DFT results

We ran r2SCAN on L12 Fe3Pt (Pm-3m, cubic) (-0.5% biaxial strain parallel to (111)) and found that its mean Fermi velocity is 3.005 10⁵ m/s, its spin polarisation near the Fermi level is -78.22 %, its largest spin moment on one atom is 3.052 μB, its energy relative to the unstrained cell is 0.002 meV/atom and its mean in-plane stress, positive in tension is 0.496 GPa. In experiments on unstrained Fe3Pt (Pm-3m), the ordered moment is 2.7 μB (for Fe).
We ran r²SCAN+D3(BJ) on C5H4N2O2 (P21/m) (at 1 GPa) (remark: doubtful) and found that its mean electron effective mass is 2.86 electron masses.
We ran PET-MAD-S 1.6 (machine-learned potential) on Pt10GaPb (Pmmm, orthorhombic) (remark: without LO-TO splitting) and found that its highest zone-center phonon frequency is 190 cm⁻¹.
We ran MACE-MPA-0 (machine-learned potential) on CoNi7 (Fm-3m, cubic) (-0.5% biaxial strain parallel to (001)) and found that its volume is 10.9 Å³ per atom.
We ran r²SCAN+D3(BJ)-ATM on C10H8As3O6Ta (C2, monoclinic) and found that its volume is 13.6 Å³ per atom.
We ran DSH on CdAl2O4 (Imma, orthorhombic) (+1.5% biaxial strain parallel to (001)) and found that its calculated smallest direct gap is 5.200 eV.
We ran r2SCAN on MoWO6 (P4mm, tetragonal) and found that its formation energy is -2.19 eV per atom.
We ran MACE-MPA-0 (machine-learned potential) on TlPtBiO6 (P312, trigonal) and found that its volume is 14.0 Å³ per atom.
We ran HSE06 on AgAlSe2 (P-4m2, tetragonal) (+3% biaxial strain parallel to (001)) and found that its calculated smallest direct gap is 1.656 eV, its median energy of the optical transitions is 6.538 eV, its energy relative to the unstrained cell is 8.993 meV/atom and its mean in-plane stress, positive in tension is 1.884 GPa. In experiments on unstrained AgAlSe2 (I-42d), the band gap is 2.55 eV.
When TaAgGa2 (P4/mmm) (on the lattice of TaCuGa2) is calculated with r2SCAN, the elastic constant C13 is 163.1 GPa, the elastic constant C33 is 316.1 GPa, the elastic constant C44 is 87.82 GPa, the Poisson's ratio (Hill average) is 0.326, the longitudinal speed of sound in a polycrystal is 5.343 km/s and the transverse speed of sound in a polycrystal is 2.714 km/s.
We ran r2SCAN on Rh3Zn (Imm2, orthorhombic) (+1.5% biaxial strain parallel to (100), zero out-of-plane strain) and found that its density of states within about 0.2 eV of the Fermi level is 0.722 states/eV per atom, its mean Fermi velocity is 4.126 10⁵ m/s and its mean in-plane stress, positive in tension is 7.751 GPa.
When Ti9Al3CN2 (P-3m1) is calculated with HSE06, the formation energy is -0.89 eV per atom.
When HfTaC2 (R-3m, rhombohedral) (-1% biaxial strain parallel to (10-10)) is calculated with rev-vdW-DF2, the volume is 11.4 Å³ per atom.
We ran MACE-MPA-0 (machine-learned potential) on BaSe2S (P-421m, tetragonal) and found that its bulk modulus is 29 GPa.
We ran PBEsol on CrFeCo4Al2 (R-3m, rhombohedral) and found that its net magnetic moment is 1.00 μB per atom.
When TiGe (Cmmm, orthorhombic) is calculated with PET-OMat-S (machine-learned potential), the lowest optical phonon at the zone centre (negative if imaginary) is 87.66 cm⁻¹.
When Fe5PdPt6 (Immm, orthorhombic) is calculated with PBEsol, the density of states within about 0.4 eV of the Fermi level is 0.827 states/eV per atom, the spin polarisation near the Fermi level is -29.53 % and the largest spin moment on one atom is 3.037 μB.
We ran HSE06 on Hf4Ni3Au (Pm) and found that its calculated band gap is 0.00 eV.
When Cr3NbHf2N6 (P3m1) is calculated with HSE06, the net magnetic moment is 0.66 μB per atom.
When CrNi6Sb (P4/mmm, tetragonal) (uniaxial strain ∥ [110]: -1.6%) is calculated with PBEsol, the net magnetic moment is 0.29 μB per atom.
We ran r2SCAN on In3Se2S (Immm) (on the lattice of Sc3Se2S) and found that its mean distance to the nearest neighbour is 2.663 Å and its mean distance from the In site to its 6 nearest neighbours is 2.697 Å.
We ran PET-OMat-S (machine-learned potential) on HfZrTi4Mo2C6 (Pm, monoclinic) and found that its lowest optical phonon at the zone centre (negative if imaginary) is 99.84 cm⁻¹.
We ran PBEsol on SrMgGa4 (P-6m2, hexagonal) and found that its bulk modulus is 51 GPa.
We ran r2SCAN on In5BNAs5 (Cm, monoclinic) and found that its mean distance from the B site to its first shell of neighbours is 1.470 Å.